Simulation summary

SrZn2GeP (I4mm) by PBEsol => single-crystal elastic constant C33 65.63 GPa, single-crystal elastic constant C44 18.34 GPa, orientationally averaged unscreened plasma frequency 4.127 eV, ab-plane unscreened plasma frequency 4.902 eV, Drude ħω_p (c-axis component) 1.745 eV, ρ_0λ averaged over transport directions 25.36 10⁻¹⁶ Ω m²
SICl (No. 1), in the SeICl lattice by HSE06+D3 => min. optical phonon freq. at Γ (imag. as negative) 30.30 1/cm
spinel CdRh2O4 by HSE06 => computed minimum direct band gap 2.763 eV
VTe2 (No. 164) by vdW-DF2 => cell volume per atom 29.8 Å^3/atom; vs expt.: VTe2 (C2/m): volume 24.47 Å³/atom (diffraction)
ZnCd2HgS3Se (No. 6) by r2SCAN0 => computed bandgap 2.34 eV
RbSrCaO6I (No. 146) by TASK => average electron effective mass 0.96 m0
BaCu2Se2 (No. 164), in the SrCu2Se2 lattice by GW (G0W0@HSE06) => computed bandgap 1.77 eV; vs expt.: unstrained BaCu2Se2 (Pnma): band gap 1.8 eV (powder, 295 K, diffuse reflectance)
Ag2S (Cmcm) by r²SCAN (remark: doubtful) => cell parameter a 4.745 angstrom
wulfenite (PbMoO4) (No. 88) by PET-OMAD-S (machine-learned potential) => single-crystal elastic constant C44 23.69 GPa, highest Γ-point phonon frequency of the simulation cell 848.5 1/cm, Poisson's ratio (Hill) 0.343, polycrystalline P-wave velocity 3.861 km/s, polycrystalline transverse sound velocity 1.888 km/s, elastic Debye temperature θ_D 257.6 K; vs expt.: C44 26.4 GPa (single crystal, 293 K), Poisson's ratio 0.348 (298 K, Hill average from single-crystal elastic constants, ultrasonic pulse), longitudinal speed of sound 3630 m/s, transverse speed of sound 1.876 km/s (298 K, Hill average from single-crystal elastic constants, ultrasonic pulse), Debye temperature 190 K (scheelite, from elastic constants)
SrNb2O6 (No. 12) by HSE06 (remark: doubtful) => harmonic average of the effective mass of holes over crystal directions 1.378 m0
ZnZr3Ti2 (No. 123) by WC => computed bandgap 0.00 eV
HgCd2S2Te (No. 156) by WC => cell volume per atom 28.1 Å^3/atom
GeSn2S2Se4 (No. 156) by rSCAN => computed bandgap 0.26 eV
L12 Pt3Ag (Pm-3m) by r2SCAN+SOC (remark: doubtful) => mean Fermi speed 3.592 10⁵ m/s
Rh3In (No. 221) by vdW-DF => min. optical phonon freq. at Γ (imag. as negative) 109.2 1/cm
AlB2-type HfB2 (No. 191) by MN12-L => N(E) within ~0.4 eV of E_F 0.091 states/eV per atom
Mg2Sb2O7 (No. 12) by HSEsol => computed bandgap 4.03 eV
Ta2Ti2VN5 (P-6m2) by r²SCAN => cell volume per atom 9.9 Å^3/atom
Na2PdClBr3 (No. 38) by HSE06 => computed minimum direct band gap 2.105 eV
β′-MoO3, (001) in-plane biaxial strain of +2% by r²SCAN => computed minimum direct band gap 1.799 eV; vs expt.: MoO3 (orthorhombic alpha-MoO3, Pnma): smallest direct gap 3.2 eV (nanostructure, diffuse reflectance spectroscopy)
BeZnGe2N4 (I-4) by PBEsol => average electron effective mass 0.25 m0
HfZrS3Te (Cm), +1.5% biaxial strain in the (100) plane by rVV10 (remark: without LO-TO splitting) => highest phonon wavenumber at q = 0 (without LO–TO splitting) 291 1/cm
CoPtF6 (No. 148), (10-10) in-plane biaxial strain of +0.8% by PBEsol => highest spin moment of any atom 2.588 μ_B, strain-induced change in total energy 0.415 meV per atom, avg. in-plane stress (+ = tension) 0.677 GPa
InAl7N5As3 (Pm) by HSEsol (remark: doubtful: the gap is so narrow that the bands may be inverted) => harmonic average of the effective mass of holes over crystal directions 0.356 m0
Ta2Mo4C3N3 (No. 156) by vdW-DF-cx => cell volume per atom 10.2 Å^3/atom
Li2ReBr4Cl2 (No. 2) by r2SCAN+rVV10 (remark: not the ground state) => highest Γ-point phonon frequency of the simulation cell 312.2 1/cm, highest spin moment of any atom 2.082 μ_B, formation energy referenced to the R-3 phases of Li2ReCl6 and Li2ReBr6 3.801 meV per atom
BaSrCu3O5 (No. 38) by r²SCAN => min. optical phonon freq. at Γ (imag. as negative) 50.87 1/cm
Ag2Al2TeSe3 (C2) by PBEsol => bulk modulus 58 GPa
TiTaSnSe6 (P3m1) by rVV10 => heat of formation -0.66 eV per atom
Pb3CdS2Se2 (No. 166) by TPSS => average electron effective mass 0.23 m0
Al2SiS (I-42d) by r²SCAN => min. optical phonon freq. at Γ (imag. as negative) 128.6 1/cm, average lattice thermal conductivity at 300 K 24.42 W/(m K), in-plane (⊥ c) lattice thermal conductivity at 300 K 24.43 W/(m K), phonon thermal conductivity along the c-axis at 300 K 24.40 W/(m K), Tr(κ_L)/3 at 300 K with zero isotopic mass variance 24.60 W/(m K)
TiVTaS6 (No. 156) by rVV10+SOC => N(E) within ~0.2 eV of E_F 0.446 states/eV per atom, highest spin moment of any atom 1.057 μ_B, max. abs. orbital moment on a single atom 0.012 μ_B